Formula	Space group	Case	Theory	Remark	Result	measured
Ti3Mo3B4	Amm2	(120) surface	r2SCAN	-	surface energy σ 3.30 J/m²	-
UCuP2	I4/mmm	-	r2SCAN	-	atomic volume 17.0 Å³/atom	-
tetragonal CaO9V4	P4/n	-	PBEsol+DMFT at 600 K, paramagnetic	-	maximum root-mean-square z component of the instantaneous local moment in DMFT 1.60 μB; largest screened local moment along one axis from paramagnetic DMFT 1.02 μB; PM-phase electronic gap within DMFT 1.19 eV	-
MgPd3P2	C2/m	-	r2SCAN	-	magnetic moment 0.00 Bohr magnetons per atom	-
rhombohedral AlFe3Ho2	R-3m	(21-31) face	r2SCAN	-	electron work function 3.29 eV	-
orthorhombic ordered GeSe0.5S0.5	Pmc21	-	rev-vdW-DF2	-	ΔH_f -0.29 eV atom⁻¹	-
rhombohedral BBrN2Sr2	R-3m	-	r2SCAN	-	calculated energy band gap 2.84 eV	-
orthorhombic SnTi4	Imma	(1 0 3) face	r2SCAN	-	electron work function 4.15 eV	-
tetragonal platinum(II) sulfide	P42/mmc	-	HSE06	-	calculated minimum direct band gap 1.76 eV; calculated band gap in the presence of spin-orbit coupling 1.48 eV	band gap 0.64 eV (thermal gap), optical gap 0.8 eV (298 K)
cubic In4Mn	Im-3m	-	PBEsol+DMFT at 600 K with a fixed double counting, paramagnetic	-	PM-state E_gap (DMFT) 0.0 eV; instantaneous local moment (DFT+DMFT) 2.713 μB; long-lived local magnetic moment (DMFT) 2.02 μB	-
tetragonal ordered PtSe0.25S0.75	P-4m2	-	HSE06	-	calculated energy band gap 1.56 eV	-
monoclinic GeIr2Y2	C2/c	-	r2SCAN	-	magnetic moment 0.00 Bohr magnetons per atom	-
hexagonal LiPSr	P63/mmc	(10-10) face	r2SCAN	-	ionization potential 3.18 eV	-
tetragonal Co3Ga2	P4/mmm	-	r2SCAN	-	mass per unit volume 9.06 g/cm3; energy relative to the most stable decomposition products 19 meV/atom; E_coh 4.10 eV atom⁻¹; density of states at the Fermi level 0.51 per eV per atom	-
Ra2IrO5	Pnma	(001) surface	r2SCAN+rVV10	-	surface energy σ 0.58 J/m²	-
rhombohedral Al2Te6Zn3	R3	-	r2SCAN+rVV10	-	atomic volume 29.8 Å³/atom	-
CaFeO(AsO4)	P212121	-	HSE06	-	maximum local magnetic moment 3.86 μB; saturation magnetisation μ_0M_s 0.00 T; energy change from FM to the most stable non-FM ordering -77 meV per magnetic atom	-
tetragonal Ag2Bi2La	P4/nmm	(1 0 1) face	r2SCAN+rVV10	-	electron work function 3.62 eV	-
orthorhombic Cr2Ge5Ti4	Ibam	(1 0 0) face	r2SCAN	-	surface energy σ 1.70 J/m²	-
monoclinic Ca5Ni3	C2/m	(1 0 0) face, NM calculation	r2SCAN	-	electron work function 2.52 eV	-
orthorhombic BCo2Fe	Pnma	-	r2SCAN	-	maximum local magnetic moment 2.79 μB; saturation magnetisation μ_0M_s 1.70 T; magnitude of the spin polarization at the Fermi level 55 %	-
γ2-Mn5Al8	R3m	-	r2SCAN	-	compression modulus 87 GPa	-
monoclinic GeNiO2	C2/m	-	r2SCAN+U	-	magnetic moment 0.00 Bohr magnetons per atom	-
SrPd2As2	I4/mmm	(105) surface	r2SCAN	-	electron work function 3.31 eV	-
monoclinic Bi3S6Sb	P21/m	-	HSE06	-	ΔH_f -0.31 eV atom⁻¹	-
triclinic Ni7O24P6	P-1	-	r2SCAN+U	-	atomic volume 10.6 Å³/atom	-
tetragonal Ce8Gd2O19	P-4m2	-	r2SCAN+U	-	shear modulus 72 GPa; E-modulus 190 GPa	-
cubic Co2GaNb	Fm-3m	-	r2SCAN+rVV10	-	atomic volume 12.9 Å³/atom	volume 13.17 Å³/atom (diffraction)
Cu4Mo5O17	P-1	(10-1) surface	r2SCAN	-	surface energy σ 0.45 J/m²	-
orthorhombic Ca2GaPS5	Pnma	NM calculation	r2SCAN+rVV10	-	ΔH_f -1.30 eV atom⁻¹	-
monoclinic Ca2NbNdO6	P21	-	HSE06	4f levels left out	calculated minimum direct band gap 5.50 eV	-
triclinic BaGaN7O2Si5	P1	-	HSE06	-	calculated minimum direct band gap 5.72 eV	-